Crystal & Space group & Case & Method & Remark & Result & observed \\
\hline
Hg$_{3}$Cd$_{3}$Se$_{5}$Te & P3m1 & -1.5% biaxial strain in the (10-10) plane, other dimensions held & r²SCAN & - & mean distance to the nearest neighbour 2.651 Å; shortest distance from Se to its first shell of neighbours 2.623 Å; longest distance from Se to its first shell of neighbours 2.663 Å & - \\
BaMgPdCd & R3m & - & HSEsol & - & calculated band gap 0.00 eV & - \\
AlCrH6 & R-3 & - & r²SCAN & - & volume 8.4 Å³/atom & - \\
MgZn$_{6}$S$_{6}$Se & R3m & - & HSE06 & - & volume 20.8 Å³/atom & - \\
Pt$_{3}$RuSr$_{8}$ & Pm$\bar{3}$m & - & HISS & without LO-TO splitting & highest zone-center phonon frequency 149 cm-1 & - \\
zincblende SiGe & - & at 4.5 GPa & PBEsol & - & volume 20.2 Å³/atom & - \\
VWIrPt & Pmmm & - & PBEsol & - & Poisson's ratio (Hill average) 0.260; longitudinal speed of sound in a polycrystal 5.562 km/s; transverse speed of sound in a polycrystal 3.167 km/s; elastic Debye temperature 432.5 K & - \\
PdSr$_{3}$Ba$_{2}$ & Immm & -2.4% biaxial strain in the (001) plane & HSE06 & - & lowest optical phonon at the zone centre (negative if imaginary) 31.41 cm⁻¹ & - \\
Ti$_{4}$CN$_{3}$ & Cmmm & - & r²SCAN & - & electron-phonon coupling constant λ 0.538; electrons' mean free path at 300 K 5.205 nm & - \\
HfSn$_{2}$F$_{8}$ & C2/m & - & rVV10 & - & hole mass (harmonic mean over directions) 1.076 m_e & - \\
YBS3 & C2/m & - & r²SCAN & - & density 3.572 g/cm³; mean distance to the nearest neighbour 2.092 Å; lattice constant a 10.75 Å; lattice constant b 8.089 Å; lattice constant c 4.193 Å; β of the conventional cell 92.60 ° & - \\
Sc3BiSbTe & C2/c & - & PET-OMat-S (machine-learned potential) & - & volume 26.2 Å³/atom & - \\
MoHfZr & P3m1 & - & r²SCAN & without LO-TO splitting & highest zone-center phonon frequency 178 cm-1 & - \\
Ag2BiSbSe4 & P2/m & - & rev-vdW-DF2 & - & lowest optical phonon at the zone centre (negative if imaginary) 35.58 cm⁻¹ & - \\
Ti$_{4}$S$_{5}$Se$_{3}$ & Pm & - & optB88-vdW & doubtful: it includes the strain energy of another functional's geometry & formation energy -1.48 eV/atom & - \\
Tl$_{2}$Li$_{2}$SSe$_{3}$ & C2 & - & r²SCAN & - & volume 26.4 Å³/atom & - \\
Mo & Im-3m & +3% uniaxial strain along [001], other dimensions held & HSE06 & - & calculated band gap 0.00 eV & unstrained Mo (Im-3m): band gap = 0 eV (a metal, no gap) \\
Ir$_{2}$Zr$_{2}$Ca & I4/mmm & -1.5% biaxial strain in the (001) plane & mBEEF & - & volume 21.7 Å³/atom & - \\
In$_{2}$Ga$_{4}$PSb$_{5}$ & P3m1 & - & MACE-MPA-0 (machine-learned potential) & - & bulk modulus 47 GPa & - \\
TiSiC2 & P63mc & - & MACE-MPA-0 (machine-learned potential) & - & bulk modulus 135 GPa & - \\
BeBa$_{2}$As$_{2}$ & Cmc2$_{1}$ & - & PBEsol & - & density of states within about 0.4 eV of the Fermi level 0.168 states/eV per atom; highest zone-centre vibration of the computed cell 499.1 cm⁻¹ & - \\
Cu2CdSnTe4 & I-42m & +1.6% uniaxial strain along [001] & LDA & - & calculated band gap 0.00 eV & - \\
Hg$_{4}$Mg$_{2}$Se$_{5}$S & Cm & - & PET-OMAD-S (machine-learned potential) & - & formation energy -0.54 eV/atom & - \\
In2Al3As3Bi2 & Imm2 & - & EV93 & - & density of states within about 0.2 eV of the Fermi level 0.059 states/eV per atom & - \\